formula, symmetry, case, theory, remark, result, measured
cubic La2CoHfO6, Fm-3m, -, CHGNet 0.3.0 (machine-learned potential), not the ground state, lowest optical phonon at the zone centre (negative if imaginary) -293.8 cm⁻¹, -
monoclinic HfPtSe4, P2/m, -, rev-vdW-DF2, -, formation energy -0.80 eV/atom, -
trigonal AlTiO3, P3m1, on the lattice of AlYO3, PBE+D3(BJ), -, density of states within about 0.2 eV of the Fermi level 0.668 states/eV per atom; spin polarisation near the Fermi level 92.71 %; largest spin moment on one atom 0.825 μB, -
Sc2In2SeTe5, -, two-dimensional crystal, DFT-HSE06, "doubtful: the step to a band edge, which was taken from another method's bands, may not hold here", ionization potential 5.95 eV, -
orthorhombic Ga2Sb3N4As, Imm2, on the lattice of Ga2Al3N4As, DFT-r2SCAN, doubtful, density of states within about 0.2 eV of the Fermi level 0.281 states/eV per atom, -
TiMoAl6, C2/m, -, MS2, doubtful: it includes the strain energy of another functional's geometry, formation energy -0.36 eV/atom, -
orthorhombic MoTiN, Pmn21, -, DFT-PBEsol, -, volume 11.8 Å³/atom, -
rhombohedral InSbSe2Te, R3m, -, r²SCAN+D3(BJ), doubtful: it includes the strain energy of another functional's geometry, formation energy -0.37 eV/atom, -
Au2InGaO4, C2/m, -2% uniaxial strain along [001], DFT-r2SCAN, -, lattice constant a 12.48 Å; lattice constant b 3.174 Å; lattice constant c 5.385 Å; density 10.09 g/cm³; mean distance to the nearest neighbour 2.033 Å; shortest distance from Ga to its first shell of neighbours 1.966 Å, -
Cd2SiGeO6, R-3, -, DFT-PBEsol, -, formation energy -1.70 eV/atom, -
cubic ordered In0.75Ga0.25N, P-43m, -, LAK, -, volume 15.0 Å³/atom, -
rhombohedral ordered Al0.6In0.4N, R-3m, -, AM05, -, calculated smallest direct gap 2.131 eV, -
Ta3CN2, C2/m, +1% uniaxial strain along [100], DFT-PBEsol, -, "density of states within about 0.4 eV of the Fermi level 0.368 states/eV per atom; energy relative to the unstrained cell 1.073 meV/atom; uniaxial stress, positive in tension 3.534 GPa", -
tetragonal InGa2P2As, I-4m2, -, GFN1-xTB (tight binding), -, elastic constant C44 42.22 GPa, -
MgHfFe2Pt2, Imm2, +1% biaxial strain in the (001) plane, MACE-MPA-0 (machine-learned potential), -, volume 15.8 Å³/atom, -
2H-WSe2, P63/mmc, -4.5% biaxial strain in the (0001) plane, GW (G₀W₀@PBE), -, calculated band gap 1.10 eV, "unstrained WSe2 (2H, P63/mmc): band gap 1.2 eV"
trigonal Ga6P5As, P3m1, +4.5% shear strain between [0001] and [1-100], DFT-r2SCAN, -, energy relative to the unstrained cell 5.885 meV/atom; shear stress 2.025 GPa, -
GeSb2Te4, -, "sheet, +2% uniaxial strain along a shortest lattice vector", DFT-PBE, -, mean distance to the nearest neighbour 3.004 Å; height between the outermost atoms 10.80 Å; shortest distance from Ge to its first shell of neighbours 3.007 Å; longest distance from Ge to its first shell of neighbours 3.025 Å; transverse strain in the plane -0.444 %, -
monoclinic ZrTiV4Si12, P2, -, DFT-r2SCAN, -, lattice constant a 4.643 Å; lattice constant b 6.440 Å; lattice constant c 8.093 Å; density 4.666 g/cm³; mean distance to the nearest neighbour 2.494 Å; β of the conventional cell 90.45 °, -
monoclinic ZrNb7, P2/m, -0.75% biaxial strain in the (100) plane, DFT-PBEsol, -, volume 17.9 Å³/atom, -
tetragonal VMnAs, P4/nmm, "+2.25% biaxial strain in the (100) plane, other dimensions held", DFT-PBEsol, -, mean distance to the nearest neighbour 2.507 Å; shortest distance from V to its first shell of neighbours 2.549 Å; longest distance from V to its first shell of neighbours 2.831 Å, -
rhombohedral NbW, R-3m, -, RPBE, doubtful: it includes the strain energy of another functional's geometry, energy relative to the P21/m structure 455.9 meV/atom, -
trigonal In2Ag4Cl5Br, P3m1, -1% biaxial strain in the (10-10) plane, DFT-PBE, -, electron effective mass 0.40 m_e, -
tetragonal ordered CdSe0.5Te0.5, P-4m2, -, DFT-PBE, -, volume 33.4 Å³/atom, -